BeNa2P2Pb in P3m1, #156, -3% biaxial strain in the (0001) plane
functional: AK13
computed bandgap: 0.96 eV

pyrite-type O2Zn, +3% uniaxial strain along [111]
functional: GLLB-SC
computed bandgap: 4.14 eV
lab value: O2Zn (Pa-3): band gap 4.6 eV (nanostructure, optical absorption)